In3PAs2(010) surface (Imm2), 19.2 Å thin film
functional: HSE06
calculated smallest direct gap: 1.265 eV
experiment: bulk In3PAs2 (alloy, F-43m): band gap = 0.7 eV (0 K, transmission edge and photoluminescence)

AgLiS(100) surface (Cmcm), 4.5 Å thin film
functional: PBE0@PBE
ionization energy: 6.68 eV

Fe(001) surface (Fm-3m), 8.5 Å thin film
functional: PBEsol
remark: doubtful
density of states within about 0.2 eV of the Fermi level: 2.219 states/eV per atom

B2 NiAl (Pm-3m)
functional: PBEsol
density of states within about 0.2 eV of the Fermi level: 0.425 states/eV per atom

In2AlP2Sb (Imm2)
functional: PET-OMat-S (machine-learned potential)
volume: 27.5 Å³/atom

Li2ReCl6, neutral Li vacancy in a sheet, 36-atom supercell
functional: PBE
work function: 6.42 eV

zinc-blende GaN (F-43m), Sn substituting for Ga, 1 in 16
functional: rSCAN
calculated widest gap near the Fermi level: 1.930 eV
calculated gap between filled and empty levels: 0.000 eV
experiment: undoped GaN (zincblende, F-43m): band gap = 3.3 eV (0 K, direct)

MnFePdNi2Pt3 (Amm2)
functional: LAK
net magnetic moment: 1.34 μB/atom

MoAsF (R3m)
functional: PBE+D3(BJ)
lattice constant a: 3.031 Å
lattice constant c: 18.05 Å
density: 6.586 g/cm³
mean distance to the nearest neighbour: 2.306 Å
mean spacing of the layers: 6.017 Å

ordered Si0.5Ge0.25Sn0.25(100) surface (Pmma), 6.0 Å thick hydrogen-passivated film
functional: PBE
electron affinity: 3.69 eV

Mg4Zn3HgSe2Te6 (Cm)
functional: MACE-MPA-0 (machine-learned potential)
transverse speed of sound in a polycrystal: 1.817 km/s
elastic Debye temperature: 192.4 K

SnGeS2Se2 (Pm)
functional: MACE-MPA-0+D3(BJ) (machine-learned potential)
bulk modulus: 35 GPa

ordered MoS1.5Se0.5 (Pm)
functional: SevenNet-l3i5+D3(BJ) (machine-learned potential)
volume: 18.0 Å³/atom

Ga3AlAs2Sb2 (Pmm2), neutral Ga vacancy (site 2 of 3), 32 atoms per supercell, pure elements as reference
functional: PBE+D3(BJ)
remark: doubtful: it includes the strain energy of another functional's geometry
formation energy: 2.46 eV

Sr3TiMoO8 (R3m)
functional: PBE
volume: 15.7 Å³/atom

TiGe2O6 (C2), (001) surface, 5.8 Å film
functional: r²SCAN+rVV10
remark: doubtful: it includes the strain energy of another functional's geometry
surface energy: 1.64 J/m2

PtAgCu3 (R3m), neutral Pt-on-Ag antisite defect, 35 atoms per supercell, pure elements as reference
functional: PET-OMAD-S (machine-learned potential)
formation energy: -0.19 eV

In2Ga2N3As (Cm)
functional: PET-OMAD-S (machine-learned potential)
volume: 15.9 Å³/atom

AuAlV2O7 (C2), W on the vanadium site, 1 in every 6 substituted
functional: revPBE
remark: doubtful: it includes the strain energy of another functional's geometry
substitution energy: 1.86 eV

PdNiSi2 (Pmn21)
functional: PBEsol
lattice constant a: 3.388 Å
lattice constant b: 5.369 Å
lattice constant c: 5.828 Å
density: 6.932 g/cm³
mean distance to the nearest neighbour: 2.333 Å
shortest distance between two atoms: 2.332 Å

hexagonal Na3Bi (P6_3/mmc)
functional: HSE06
calculated band gap: 0.24 eV
experiment: Na3Bi (6-layer polytype, P63/mmc): band gap = 0.07 eV (film, 3 layers, 4.5 K, scanning tunnelling spectroscopy)

rammelsbergite (NiAs2) (Pnnm)
functional: WC
calculated band gap: 0.00 eV
experiment: band gap = 0.05 eV (β, rammelsbergite, marcasite type, ceramic, approximate thermal gap from 400-500 K data, sintered sample, resistivity versus temperature)

TaNbMo2As8 (Cm)
functional: PBEsol
density of states within about 0.4 eV of the Fermi level: 0.318 states/eV per atom

Li2GaAlO4 (C222_1), Ti on the Al site, 12.5% Ti-doped
functional: PBEsol
remark: doubtful
net spin moment of the cell: 0.909 μB

HfGe2SiO8 (Pmmm), Ga on the Ge site (site 1 of 2), 1 in every 6 substituted
functional: TPSS
remark: doubtful: the moment doesn't fit the electron count, so bands are partly filled on this k-mesh
net spin moment of the cell: 0.863 μB
largest spin moment on one atom: 0.087 μB

TiWAl6 (C2/m), neutral Al vacancy (next to 8 Al, 3 Ti and 1 W), 24 atoms per supercell, pure elements as reference
functional: MACE-MPA-0 (machine-learned potential)
formation energy: 1.94 eV

Hg2Zn3S4Se (Cm), neutral S vacancy (site 2 of 4), 30-atom supercell
functional: PBEsol
mean outward shift of the defect site's first shell of neighbours: -0.357 Å
largest shift of a host atom: 0.599 Å

PtSn4-type IrSn4(001) surface, 12.6 Å thin film
functional: rev-vdW-DF2
density of states within about 0.2 eV of the Fermi level: 0.592 states/eV per atom

Hf2Sn2PtSe10 (P3m1), Cl on the Se site (site 3 of 10), 3.33% Cl-doped
functional: rev-vdW-DF2
lattice constant a: 3.788 Å
lattice constant c: 29.97 Å
mean distance from the doped site to its 3 nearest neighbours: 2.807 Å
change in volume per atom: 0.267 %

CuSiO3 (Pmma), sheet, 1L
functional: PBE+D3(BJ)
remark: not the ground state; doubtful
calculated band gap: 0.35 eV
experiment: bulk CuSiO3 (dehydrated dioptase, R-3): band gap = 3.52 eV (powder, 300 K, UV-VIS reflectance)

ordered Ge0.5Si2.5N4 (Pm), neutral N vacancy (site 8 of 8), 28-atom supercell
functional: PBEsol
remark: doubtful
largest spin moment on one atom: 0.088 μB

PbSi4C5 (I-4), neutral Si interstitial, 30 atoms per supercell, pure elements as reference
functional: PET-OMat-S+D3(BJ) (machine-learned potential)
formation energy: 7.20 eV